DFT results

Formula	Symmetry	Functional	Result	lab value
Ba₂SnS₄	P2₁/c, #14	HSE06 hybrid DFT	calculated minimum direct band gap 3.02 eV	-
Ba4W3S7	Fm-3m	r2SCANh	calculated minimum direct band gap 1.60 eV; calculated band gap including spin-orbit coupling 1.57 eV; density 5.98 g cm⁻³; E_compound − E_competing phases 176 meV atom⁻¹	-
Na₂Ba₃Sr₃Ca₂B₆N₁₂	R3̄m, #166	HSE06 hybrid DFT	calculated minimum direct band gap 3.16 eV; calculated band gap including spin-orbit coupling 3.13 eV; density 3.93 g cm⁻³; E_compound − E_competing phases 10 meV atom⁻¹	-
hexagonal BaAl₂O₄	P6₃, #173	HSE06 hybrid DFT	calculated minimum direct band gap 5.85 eV	optical gap 6.5 eV (roughly, at 10 K, by ultraviolet excitation spectroscopy, on a powder)
Bi₂CuO₆	I4/m, #87	HSE06 hybrid DFT	calculated minimum direct band gap 1.21 eV	-
CsCu₂NbSe₂S₂	Cc, #9	HSE06 hybrid DFT	calculated minimum direct band gap 2.63 eV	-
MgHgIn₄Se₈	Pm, #6	HSE06 hybrid DFT	calculated minimum direct band gap 0.80 eV; calculated band gap including spin-orbit coupling 0.73 eV	-
MgSnN2	I41/amd	HSE06 hybrid DFT	calculated minimum direct band gap 3.15 eV; calculated band gap including spin-orbit coupling 2.89 eV	MgSnN2 (alloy, Fm-3m): band gap 2.3 eV
PbO	I4/mmm, #139	HSE06 hybrid DFT	calculated minimum direct band gap 2.81 eV; calculated band gap including spin-orbit coupling 2.80 eV	PbO (P4/nmm): smallest direct gap 2.84 eV (300 K, optical absorption); PbO (α, P4/nmm): band gap 1.96 eV (direct)
Ca₄Bi₄UO₁₃	P4/m, #83	HSE06 hybrid DFT	calculated minimum direct band gap 2.96 eV	-
Ca2As2O7	P21/m	r2SCAN meta-GGA	calculated minimum direct band gap 4.42 eV	-
cubic perovskite RbTaO₃	-	HSE06 hybrid DFT	calculated minimum direct band gap 3.93 eV; calculated band gap including spin-orbit coupling 3.34 eV; density 8.00 g cm⁻³; E_compound − E_competing phases 63 meV atom⁻¹	-
rock-salt MgS	-	HSE06 hybrid DFT	calculated minimum direct band gap 4.93 eV	-
CaAgN	I4/mmm, #139	HSE06 hybrid DFT	calculated minimum direct band gap 1.78 eV; calculated band gap including spin-orbit coupling 0.70 eV	-
KNi4O8	R-3m	r2SCAN+U	calculated minimum direct band gap 0.34 eV	-
Li₂MgNb₄O₈	P2/m, #10	HSE06 hybrid DFT	calculated minimum direct band gap 2.30 eV; calculated band gap including spin-orbit coupling 2.26 eV	-
Al2S3	R3m	HSE06+D3	calculated minimum direct band gap 3.32 eV	Al2S3 (P61): band gap 4.1 eV
K2NiF4-type Ca₂SiO₄	I4/mmm, #139	HSE06 hybrid DFT	calculated minimum direct band gap 6.94 eV	-
Bi₂Sb₄O₁₃	C2/c, #15	HSE06 hybrid DFT	calculated minimum direct band gap 1.85 eV; calculated band gap including spin-orbit coupling 1.90 eV	-
Ag₂MgSn₃Se₄S₄	C2/m, #12	r2SCAN meta-GGA	calculated minimum direct band gap 0.54 eV	-
Bi₁₂HfO₂₀	P1, #1	HSE06 hybrid DFT	calculated minimum direct band gap 3.52 eV	-
BaGe2O5	Cmce	r2SCAN meta-GGA	calculated minimum direct band gap 2.77 eV	-
Ca₃Sn₂As₂Se₂	P3̄m1, #164	HSE06 hybrid DFT	calculated minimum direct band gap 0.57 eV	-
CrO₂	Pbca, #61	HSE06 hybrid DFT	calculated minimum direct band gap 0.44 eV	-
Na₂B₇C₂N₄H₃	Pm, #6	HSE06 hybrid DFT	calculated minimum direct band gap 2.67 eV; density 1.92 g cm⁻³; E_compound − E_competing phases 42 meV atom⁻¹	-
Zn₄BeS₅	I4̄m2, #119	HSE06 hybrid DFT	calculated minimum direct band gap 3.81 eV	-
K₂₄Mo₁₁O₄₅	P1, #1	HSE06 hybrid DFT	calculated minimum direct band gap 1.66 eV	-
K₂NbSbO₆	Fm3̄m, #225	HSE06 hybrid DFT	calculated minimum direct band gap 4.09 eV; calculated band gap including spin-orbit coupling 4.05 eV	-
Sr₂(SO₄)₂·H₂O	P3₁, #144	HSE06 hybrid DFT	calculated minimum direct band gap 7.56 eV	-
Li₃YGa₂O₆	P3̄1m, #162	r2SCAN+rVV10	calculated minimum direct band gap 3.92 eV	-
Cu₅O₄(O₂)	P1̄, #2	r2SCAN+U+rVV10	calculated minimum direct band gap 1.37 eV	-
KLaO2	R-3m	HSE06 hybrid DFT	calculated minimum direct band gap 5.22 eV	-